Simulation summary

1. trigonal Zn2PdF6 [P-31m, No. 162], neutral Xe at an interstitial site, 27 atoms/cell: PBEsol (remark: doubtful: a missing or small moment may come from starting with too little spin, or none) DOS within ~0.4 eV of EF 0.205 states/eV per atom
2. orthorhombic Ir2Mo [Cmcm, No. 63], (010)-oriented surface, d_slab = 14.3 Å: MS-B86bl (remark: doubtful: it includes the strain energy of another functional's geometry) surface formation energy 3.48 J/m^2
3. monoclinic Zn2Ag2Au3 [C2/m, No. 12]: r2SCAN E_form -0.12 eV/atom
4. AgCu3Al3 [R3m], Sn substituting for Al (next to 3 Ag and 9 Al), 8.33% Sn: r2SCAN+SOC DOS within ~0.4 eV of EF 0.288 states/eV per atom
5. stibnite diantimony trisulfide [Pnma, No. 62], C at the S position (2-fold site), substituted fraction x = 1/24: HISS (remark: doubtful: the moment doesn't fit the electron count, so bands are partly filled on this k-mesh) calculated width of the largest electronic gap close to EF 0.655 eV, calculated HOMO-LUMO gap 0.000 eV, total magnetic moment per cell 1.5 μB, maximum atom-resolved spin moment 0.642 μB; vs measured: undoped Sb2S3 (Pnma): band gap 1.7 eV (0 K)
6. tetragonal AgPd4Ca5 [P4/mmm, No. 123], (101)-oriented surface, d_slab = 10.3 Å: HISS WF 3.27 eV
7. BiTeSe4 [P-1]: rVV10 length of lattice vector a 4.022 Å, unit cell dimension b 6.557 Å, unit-cell parameter c 7.103 Å, ρ_calc 6.272 g/cm^3, average nearest-neighbor distance 2.888 Å, average spacing between neighboring layers 6.046 Å
8. tetragonal Ga2PtIrBa [P4/nmm, No. 129], (100)-oriented surface, d_slab = 4.4 Å: optB88-vdW (remark: doubtful: it includes the strain energy of another functional's geometry) surface formation energy 1.17 J/m^2
9. monoclinic LaSrO4 [Cm, No. 8], (010)-oriented surface, d_slab = 10.1 Å: PET-MAD-S 1.6 (machine-learned potential) surface formation energy 0.86 J/m^2
10. CoPt2Ni3 [Cm], (010) surface, 5.3 Å film: MACE-MPA-0 (machine-learned potential) (remark: doubtful: the cells may differ in a second way, such as a distortion that only some of them made, so their differences needn't come from the stated change) surface formation energy 2.04 J/m^2
11. rhombohedral Sc2SbS [R-3m, No. 166]: PBEsol lowest optical phonon frequency at Γ (imaginary shown as negative) 166.1 cm⁻¹
12. ZnTi2N MAX phase, Nb at the Ti position, substituted fraction x = 1/16: r2SCAN substitution energy E_sub 0.93 eV
13. tetragonal ZnCoTi2 [P4/mmm, No. 123], (110)-oriented surface, d_slab = 4.2 Å: r2SCAN+rVV10 DOS within ~0.2 eV of EF 1.145 states/eV per atom
14. monoclinic Ag5NaAs2S8 [Pm, No. 6]: PET-OMAD-S (machine-learned potential) E_form -0.19 eV/atom
15. Fe3PtNi4 [I4/mmm], neutral Fe vacancy (next to 4 Fe and 8 Ni), 32-atom cell, from the pure elements: MACE-MPA-0 (machine-learned potential) E_f 1.34 eV
16. trigonal TaTiVC3 [P3m1, No. 156], neutral O at an interstitial site, 24 atoms/cell: r2SCAN DOS within ~0.4 eV of EF 0.299 states/eV per atom
17. cubic ZrCa6Se8 [Fm-3m, No. 225], neutral H at an interstitial site, 30 atoms/cell: r2SCAN+D3(BJ) (remark: doubtful: the moment doesn't fit the electron count, so bands are partly filled on this k-mesh) total magnetic moment per cell 0.556 μB, maximum atom-resolved spin moment 0.161 μB
18. EuCoGe3 [I4mm]: PBEsol calculated electronic band gap 0.00 eV
19. trigonal HgMgTe2 [P3m1, No. 156], (11-20)-oriented surface, d_slab = 9.2 Å: SCAN (remark: doubtful: it includes the strain energy of another functional's geometry) surface formation energy 0.23 J/m^2
20. monoclinic Co6Ir2CuRu6 [Cm, No. 8]: HSE06 (remark: not the ground state) calculated electronic band gap 0.00 eV
21. Sr2Pt3Sn [R-3m], neutral Sr vacancy, 24-atom cell, from the pure elements: MACE-MPA-0 (machine-learned potential) E_f 1.13 eV
22. tetragonal ZnCd2MgS4 [I-4, No. 82], neutral Zn antisite on the Mg site, 32 atoms/cell: RS-DDH calculated width of the largest electronic gap close to EF 2.977 eV, calculated HOMO-LUMO gap 2.977 eV
23. hexagonal Al3NiHf2 [P63/mmc, No. 194], Mo at the Hf position, substituted fraction x = 1/12: MACE-MPA-0 (machine-learned potential) substitution energy E_sub 0.43 eV
24. orthorhombic Co3Ru4Mo [Cmm2, No. 35], neutral Ru antisite on the Co site (site 2 of 2), 32-atom simulation cell, with respect to the elemental phases: SevenNet-l3i5 (machine-learned potential) E_f -0.05 eV
25. Au3SbBi2 [Cmcm]: HSE06 DOS within ~0.4 eV of EF 0.371 states/eV per atom
26. trigonal Ga2InN2As [P3m1, No. 156], (11-20)-oriented surface, d_slab = 5.3 Å: PBEsol surface formation energy 0.81 J/m^2
27. α-HGaO2 [Pnma], (010) surface, 7.4 Å film: HSE06 calculated Eg (direct) 4.367 eV; vs measured: HGaO2 (Pnma): band gap 5.27 eV (film)
28. rhombohedral KClF2 [R-3m, No. 166], (11-20)-oriented surface, d_slab = 13.0 Å: HSE06 conduction band minimum below the vacuum level 2.30 eV
29. monoclinic Tl2LiSbCl6 [C2/m, No. 12]: RS-DDH calculated width of the largest electronic gap close to EF 4.729 eV, calculated HOMO-LUMO gap 4.729 eV
30. Y2Ga3Al3 [Pmmm]: PBEsol DOS within ~0.4 eV of EF 0.344 states/eV per atom
31. Sc2N [R-3m]: SOGGA DOS within ~0.2 eV of EF 0.847 states/eV per atom
32. Y2Ni2AlGa3 [Cm]: r2SCAN DOS within ~0.4 eV of EF 0.392 states/eV per atom, modulus of rigidity (Hill average) 57.70 GPa, VRH Young's modulus 145.0 GPa, formation energy referenced to the Cmcm phases of YNiGa2 and YNiAl2 -1.111 meV atom⁻¹, polycrystalline Poisson's ratio ν (Hill average) 0.256, polycrystalline longitudinal elastic wave velocity vl 5.253 km s⁻¹